Computed values

At the vdW-DF3-opt2 level, trigonal La2SbI2 (P-3m1, trigonal) shows an atomic volume of 38.5 Å³ per atom.
At the r2SCAN meta-GGA level, monoclinic Cs4Li3F7 (C2, monoclinic) shows an atomic volume of 20.2 Å³ per atom.
At the r2SCAN meta-GGA level, tetragonal Np2NiB2N2 (P-4m2, tetragonal) shows an atomic volume of 13.1 Å³ per atom.
According to r2SCAN+rVV10, tetragonal LiRhBi (P4/nmm, tetragonal) has an atomic volume of 18.9 Å³ per atom.
At the GGA-PBE level, cubic ThOs (Pm-3m, cubic) shows an atomic volume of 22.7 Å³ per atom.
According to r2SCAN meta-GGA, LaMo6Se8 (R-3) has an atomic volume of 21.3 Å³ per atom.
According to r2SCAN meta-GGA, rhombohedral Na2CaSb4O12 (R-3, rhombohedral) has an atomic volume of 13.2 Å³ per atom.
At the r2SCAN meta-GGA level, cubic NiP2 (Pa-3, cubic) (no spin) shows an atomic volume of 13.4 Å³ per atom. Measurements on NiP2 (C2/c) find a volume of 14.50 Å³/atom (diffraction).
At the rev-vdW-DF2 level, hexagonal TiSe2 (P6_3mc, hexagonal) shows an atomic volume of 21.9 Å³ per atom. Experimentally, TiSe2 (P-3m1) has a volume of 21.60 Å³/atom (diffraction).
According to r2SCAN meta-GGA, NaHf4PtPb2 (I4/mcm) has an atomic volume of 21.8 Å³ per atom.
According to r2SCAN meta-GGA, tetragonal CaPdH2 (P4/mmm, tetragonal) has an atomic volume of 12.0 Å³ per atom.
At the r2SCAN+rVV10 level, orthorhombic SrBiO2Cl (Cmcm, orthorhombic) shows an atomic volume of 19.6 Å³ per atom.
According to GGA-PBE, cubic Ba2La2Bi3 (I2_13, cubic) has an atomic volume of 38.4 Å³ per atom.
At the r2SCAN meta-GGA level, rhombohedral KPb3F7 (R3m, rhombohedral) shows an atomic volume of 18.9 Å³ per atom.
According to r2SCAN+rVV10, monoclinic Cs2CuHSe2 (C2/m, monoclinic) has an atomic volume of 33.6 Å³ per atom.
According to GGA-PBEsol, PdPtSb2 (P-3m1) has an atomic volume of 20.4 Å³ per atom.
At the r2SCAN+rVV10 level, fluorite-type HgF2 shows an atomic volume of 14.1 Å³ per atom. Measurements on HgF2 (Fm-3m) find a volume of 14.17 Å³/atom (diffraction).
According to r2SCAN meta-GGA, cubic TaON (P2_13, cubic) has an atomic volume of 10.5 Å³ per atom. Measurements on TaON (P21/c) find a volume of 10.76 Å³/atom (diffraction).
At the r2SCAN meta-GGA level, ZrNi4P2 (P42/mnm) shows an atomic volume of 12.0 Å³ per atom.
According to r2SCAN meta-GGA, orthorhombic Ba5Nb2O10 (Cmc2_1, orthorhombic) has an atomic volume of 17.1 Å³ per atom.
At the r2SCAN meta-GGA level, LiAlSi (F-43m) shows an atomic volume of 17.2 Å³ per atom. Experimentally, it has a volume of 17.38 Å³/atom (diffraction).
At the HSE06+D3 level, SnGeO3 (P-31c) shows an atomic volume of 14.2 Å³ per atom.
At the r2SCAN+rVV10 level, monoclinic Li2SnS3 (C2/m, monoclinic) shows an atomic volume of 18.0 Å³ per atom. In the lab, Li2SnS3 (C2/c) shows a volume of 18.06 Å³/atom (296 K, diffraction).
According to r2SCAN meta-GGA, tetragonal NaIr2B2 (I4/mmm, tetragonal) has an atomic volume of 15.6 Å³ per atom.
At the r2SCAN+rVV10 level, monoclinic MnOCl (P2_1/m, monoclinic) shows an atomic volume of 16.4 Å³ per atom.
At the r2SCAN+rVV10 level, Zn2TeSe (R3m) shows an atomic volume of 25.2 Å³ per atom.
At the r2SCAN meta-GGA level, cubic Ba2AlTaO6 (Fm-3m, cubic) shows an atomic volume of 12.7 Å³ per atom.
At the r2SCAN+rVV10 level, monoclinic WSiO5 (Cc, monoclinic) shows an atomic volume of 12.3 Å³ per atom.
According to r2SCAN+D4, ThZrIr2Sb2 (I-42d) has an atomic volume of 23.2 Å³ per atom.
At the r2SCAN meta-GGA level, orthorhombic SrLaAlO4 (Cmcm, orthorhombic) shows an atomic volume of 12.7 Å³ per atom.
According to r2SCAN+rVV10, rhombohedral Ba3Al2Si2H4 (R-3m, rhombohedral) has an atomic volume of 20.9 Å³ per atom.
At the GGA-PBE level, CsCl-type MgPd (Pm-3m, cubic) shows an atomic volume of 16.2 Å³ per atom. In experiments on it, the volume is 15.78 Å³/atom (diffraction).